crystal; symmetry; system; method; remark; result; experiment
HfSe2 (hafnium diselenide); -; two-dimensional crystal, lattice parameters set to HfS2 values; r2SCAN; -; calculated bandgap energy 0.49 eV; -
TiNi (nitinol); Pm-3m; lattice parameters set to TiPt values; r2SCAN; -; total magnetic moment per atom 0.50 Bohr magnetons per atom; -
ordered W0.5Mo0.5Te2; P-6m2; -; rSCAN; -; calculated bandgap energy 0.87 eV; -
β-NaS; P63/mmc; at 4 GPa; optB88-vdW; -; mean atomic volume 20.0 Å³ per atom; NaS (R-3m) at ambient pressure: volume = 26.23 Å³/atom (diffraction)
Li2RhIn; F-43m; at 5 GPa; r2SCAN; -; "unit-cell parameter a 6.148 Å; density ρ 6.619 g/cc; mean distance to the closest neighbouring atom 2.662 Å; ⟨d⟩ from the Rh site to its 8 NNs 2.662 Å"; -
ordered Cd0.75Zn0.25Se; P-43m; -; PET-MAD-S 1.6 (machine-learned potential); -; lowest zone-center optical phonon frequency (negative if imaginary) 42.59 cm⁻¹; -
RhPtPb4; Cmme; +1% uniaxial strain along [100]; PBE; -; mean atomic volume 23.8 Å³ per atom; -
Hg2PCl; R3m; lattice parameters set to Hg2AsCl values; LDA; -; calculated bandgap energy 0.00 eV; -
PdNi7Ge7Si; Pm; -; PBE; -; calculated bandgap energy 0.00 eV; -
LaAgPbSb; P4/nmm; +3% biaxial strain in the (110) plane; LDA; -; "DOS within ~0.2 eV of EF 0.517 states/eV per atom; ΔE vs. the undeformed cell 15.41 meV atom⁻¹; average in-plane stress (σxx + σyy)/2 (tensile > 0) 3.057 GPa"; -
NbTiC2; R-3m; -; PBEsol; -; mean atomic volume 10.5 Å³ per atom; -
Na2SeO; P31m; -; SevenNet-0 (machine-learned potential); -; formation energy per atom -0.97 eV atom⁻¹; -
NiFeB2; Pmn2_1; +1.5% uniaxial deformation along [100], cell otherwise fixed; LDA; doubtful; DOS within ~0.2 eV of EF 0.348 states/eV per atom; -
NaCl-type cesium fluoride; -; (001) in-plane biaxial strain of +1.5%; GW (G0W0 from PBEsol); -; calculated bandgap energy 8.23 eV; unstrained CsF (Fm-3m): band gap = 10.0 eV
SnHfSrBaO6; I-4; -; r2SCAN; -; mean atomic volume 13.9 Å³ per atom; -
Ta2NbPO2; Pm; -; r2SCAN; doubtful: it includes the strain energy of another functional's geometry; formation energy per atom -1.31 eV atom⁻¹; -